InGa3Se4 (P3m1)
functional: PET-OMat-S+D3(BJ) (machine-learned potential)
elastic constant C44: 9.60 GPa
ν (Hill average): 0.253

Ge2PbSi (No. 115)
functional: PET-OMat-S (machine-learned potential)
elastic constant C44: 32.64 GPa

SnSi5 (P3m1)
functional: GFN1-xTB (tight binding)
elastic constant C44: 30.40 GPa
ν (Hill average): 0.298
Vickers hardness predicted by an empirical model: 5.378 GPa
polycrystalline longitudinal sound velocity: 6.354 km s⁻¹
polycrystalline transverse sound velocity: 3.409 km s⁻¹
Debye characteristic temperature from elastic data: 396.2 K

AgAl2Co (No. 123)
functional: PET-OMat-S (machine-learned potential)
elastic constant C44: 58.33 GPa

Cd5HgSe5Te (No. 156)
functional: PET-OMat-S (machine-learned potential)
elastic constant C44: 12.63 GPa

AlC2Cr4Pb (No. 187)
functional: PET-OMat-S (machine-learned potential)
elastic constant C44: 25.08 GPa

WZ AsIn, on the lattice of InP
functional: PET-MAD-S 1.6 (machine-learned potential)
elastic constant C44: 16.93 GPa
ν (Hill average): 0.385
polycrystalline longitudinal sound velocity: 4.347 km s⁻¹
polycrystalline transverse sound velocity: 1.879 km s⁻¹
Debye characteristic temperature from elastic data: 214.2 K
experiment: unstrained AsIn (F-43m): Poisson's ratio = 0.282 (isotropic average of measured elastic constants), longitudinal speed of sound = 4.2 km/s, transverse speed of sound = 2.35 km/s, Debye temperature = 249 K (bulk value)

BiIn2GaS6 (R3)
functional: SevenNet-0 (machine-learned potential)
elastic constant C44: 14.02 GPa

AuInS2 (No. 156)
functional: PET-MAD-S 1.6 (machine-learned potential)
elastic constant C44: 2.97 GPa
ν (Hill average): 0.409

HfO6TiV (No. 156)
functional: MACE-MPA-0 (machine-learned potential)
elastic constant C44: 142.6 GPa

Au (Fm-3m)
functional: AM05
elastic constant C44: 37.14 GPa
experiment: C44 = 42 GPa (fcc)

ScYN2 (P4/mmm)
functional: DFT-PBE
elastic constant C44: 138.7 GPa
ν (Hill average): 0.198
polycrystalline longitudinal sound velocity: 8.333 km s⁻¹
polycrystalline transverse sound velocity: 5.113 km s⁻¹
Debye characteristic temperature from elastic data: 710.6 K